compound  space group  system  expt.  theory  remark  result
TiFe2Co2Au  Imm2  -  -  MVS  doubtful  density of states N(E) averaged over approximately E_F ± 0.2 eV 0.606 states/eV per atom; spin polarization around the Fermi energy -34.66 %; max. atomic spin moment m_s 2.786 μB
β-Sn  I4_1/amd, No. 141  -  volume 27.06 Å³/atom (298 K, diffraction)  MS-B86bl  -  V/N 27.3 Å³/atom
PbTi2O5  Pmmn  at 1.5 GPa  -  evGW0@PBEsol  -  calculated smallest valence-to-conduction band gap at the same k-point 4.954 eV
Ti3WAl2  P4/mmm  -  -  vdW-DF-C09  -  calculated bandgap 0.00 eV
Mo4Ta  R-3m, No. 166  -  -  EAM (force field)  -  V/N 16.0 Å³/atom
NiTaZn  P6_3/mmc, No. 194  -  -  LDA  -  density of states N(E) averaged over approximately E_F ± 0.2 eV 0.542 states/eV per atom
Mg2Rb2SnTe4  C2/m, No. 12  -  -  LDA  doubtful  hole effective mass (harmonic mean over directions) 0.677 mₑ
TiRhAl2  P-6m2  -  -  BEEF-vdW  -  density of states N(E) averaged over approximately E_F ± 0.2 eV 0.868 states/eV per atom; Fermi velocity averaged over the Fermi surface 3.154 10⁵ m/s
Cl5CrK2O  Cm, No. 8  -  -  rev-vdW-DF2+U  doubtful  electron band mass 6.42 mₑ
Ca2Pd3Si  R-3m, No. 166  biaxial ε_∥ = +2%, (11-20) plane  -  r2SCAN  -  density of states N(E) averaged over approximately E_F ± 0.2 eV 0.288 states/eV per atom; strain energy 8.931 meV/atom; ⟨σ_∥⟩ (tension positive) 3.733 GPa
Mg2Pd3Zn  P4/mmm, No. 123  -  -  MACE-MPA-0 (machine-learned potential)  doubtful: it relaxed to a cell whose proportions differ from the given one's by over 8%; without LO-TO splitting  highest Γ-point phonon frequency 271 1/cm
K2PtSe2  Cmc21  on the lattice of K2PtS2  -  TM  -  calculated bandgap 1.25 eV
BaCdO2  P3121  -  -  LDA  -  electron band mass 0.41 mₑ
As2CaGa2O7  R32, No. 155  -  -  r2SCAN  -  E_f -1.99 eV per atom
YAuSe2  C2/m  -  -  PET-OMAD-S (machine-learned potential)  -  lowest optical-branch frequency at the BZ center (negative for an imaginary mode) 50.97 1/cm
Cu2LiSi  Fm-3m, No. 225  -  -  PBEsol  -  E_f -0.25 eV per atom
Al5N4As  I-4m2  -  -  HSE06  -  density of states N(E) averaged over approximately E_F ± 0.2 eV 0.087 states/eV per atom
BaCuLaS4  I4mm, No. 107  -  -  PBEsol  -  density of states N(E) averaged over approximately E_F ± 0.2 eV 0.342 states/eV per atom; arithmetic mean of the Voigt and Reuss shear moduli 31.63 GPa; VRH-averaged elastic modulus E 83.37 GPa; stiffness matrix element C11 117.6 GPa; stiffness matrix element C12 63.59 GPa; stiffness matrix element C13 49.52 GPa
AuIn2  I4/mcm, No. 140  -  AuIn2 (Fm-3m): volume 22.91 Å³/atom (diffraction)  SevenNet-0 (machine-learned potential)  -  V/N 23.6 Å³/atom
layered perovskite O4Sr2V  -  biaxial ε_∥ = +2.4%, (100) plane  -  PBEsol+DMFT  -  max. long-lived d moment (PM state) 0.716 μB; highest instantaneous on-site magnetic moment of the d electrons 1.580 μB; quasiparticle mass enhancement 1/Z 2.170
tetragonal FOY  -  -  FOY (R-3m): volume 13.10 Å³/atom (diffraction)  HSE06  -  V/N 13.3 Å³/atom
TaPt2  Cmcm  -0.75% uniaxial strain along [100]  unstrained TaPt2 (Cmcm): volume 15.90 Å³/atom (diffraction)  MACE-MPA-0 (machine-learned potential)  -  V/N 16.4 Å³/atom
AlFeNiTi  F-43m, No. 216  -  -  r2SCAN  -  E_f -0.48 eV per atom
Ti5VC3N3  P3m1  -  -  SG4  -  calculated bandgap 0.00 eV
CrCuSi2Te6  R3, No. 146  -  -  HSE06+D3(BJ)  -  V/N 24.7 Å³/atom
Al3CuRh2W2  P4mm, No. 99  -  -  HSE06  -  E_f -0.14 eV per atom
InAlP2  P-4m2  -  Al0.5In0.5P (alloy, F-43m): smallest direct gap 2.61 eV (film, 6e+17 carriers per cm³, p-type cladding layer in laser structure, photoreflectance)  LDA  -  calculated smallest valence-to-conduction band gap at the same k-point 1.282 eV
Nb3Rh  Fm-3m, No. 225  -  -  r2SCAN  -  B_0 209 GPa
CuGeTa  P6_3/mmc, No. 194  cell parameters taken from ZrCuGe  -  r2SCAN  -  ⟨d_NN⟩ 2.543 Å; mean bond length between the Ta site and its 12 nearest neighbours 2.904 Å
AlCa3O  Pm-3m, No. 221  uniaxial [110] strain of -0.5%  -  HSE06  doubtful: the k-mesh, or the interpolation on it, may be too coarse  V/N 22.6 Å³/atom
CGeNbTi  P6_3mc, No. 186  -  -  PBEsol  -  density of states N(E) averaged over approximately E_F ± 0.2 eV 0.498 states/eV per atom; arithmetic mean of the Voigt and Reuss shear moduli 95.12 GPa; VRH-averaged elastic modulus E 244.1 GPa; stiffness matrix element C11 276.6 GPa; stiffness matrix element C12 140.7 GPa; stiffness matrix element C13 136.8 GPa
NbAl2Mn3  P4/mmm  -  -  r2SCAN  -  magnetization M 1.36 μB/atom